{"compound": "C14H10N2", "space_group": "P21/c", "system": "under 0.5 GPa", "method": "r²SCAN+D3(BJ)", "a-axis lattice constant [Å]": 10.47, "lattice parameter b [Å]": 5.473, "c-axis lattice parameter [Å]": 7.949, "density ρ [g cm⁻³]": 1.521, "average distance from each atom to its closest neighbor [Å]": 1.141, "minimum distance from C to its nearest neighbors [Å]": 1.079, "measured": "C14H10N2 (P21/c): a = 10.756, b = 5.601, c = 8.329 Å (single crystal, 296 K, single-crystal X-ray diffraction, on the paper's own axes)"}
{"compound": "MgK2SiSe4", "space_group": "I-42m", "method": "HSE06", "volume [A^3/atom]": 31.6}
{"compound": "PuRh2", "space_group": "Fd-3m", "method": "PET-OMat-S (machine-learned potential)", "minimum optical phonon frequency ω_min at the Γ point (imaginary modes negative) [1/cm]": 46.86}
{"compound": "Hf4S6Se4Zr", "space_group": "P3m1", "system": "under 1 GPa", "method": "rev-vdW-DF2", "electron effective mass m* [m₀]": 0.52}
{"compound": "HfAl2F8", "space_group": "C2/m", "method": "r2SCAN", "volume [A^3/atom]": 13.2}
{"compound": "Al2CuNi3", "space_group": "P3m1", "method": "HSE06", "bulk modulus [GPa]": 146}
{"compound": "CGe3Si", "space_group": "Ima2", "method": "TPSS", "density of states within about 0.2 eV of the Fermi energy [states/eV per atom]": 0.097}
{"compound": "N3V2W", "space_group": "P3", "system": "under biaxial strain of -1% in the (0001) plane", "method": "LDA", "density of states within about 0.4 eV of the Fermi energy [states/eV per atom]": 0.577}
{"compound": "Ir3W2Zn", "space_group": "P4/mmm", "method": "optB88-vdW", "remark": "doubtful: it includes the strain energy of another functional's geometry", "ΔHf [eV atom⁻¹]": -0.31}
{"compound": "Zr6CuSn", "space_group": "Pm-3", "system": "-1% uniaxial strain along [111]", "method": "r2SCAN", "volume [A^3/atom]": 21.1}
{"compound": "Ti3C2N", "space_group": "Immm", "method": "OFR2", "ΔHf [eV atom⁻¹]": -1.39}
{"compound": "Mg2PdRuZn", "space_group": "Imm2", "method": "SOGGA11", "density of states within about 0.2 eV of the Fermi energy [states/eV per atom]": 0.435}
{"compound": "karelianite (O3V2)", "system": "under biaxial strain of +0.5% in the (11-20) plane", "method": "HSE06", "magnetization M [μB per atom]": 0.80}
{"compound": "CoGe3Pd2Zr3", "space_group": "Amm2", "method": "WC", "remark": "doubtful: it includes the strain energy of another functional's geometry", "ΔHf [eV atom⁻¹]": -0.86}
{"compound": "BiSb3Te6", "space_group": "C2/m", "system": "C2/m site ordering, fraction of unlike pairs = 37%", "method": "PBEsol", "ΔHf [eV atom⁻¹]": -0.02}
{"compound": "Al2CoFe", "space_group": "P4/mmm", "method": "PBEsol", "C12 [GPa]": 155.6, "C13 [GPa]": 129.7, "C33 [GPa]": 314.6, "C44 [GPa]": 151.1, "maximum site-projected spin moment [μB]": 0.617, "Poisson's ratio from the Hill-averaged bulk and shear moduli": 0.247}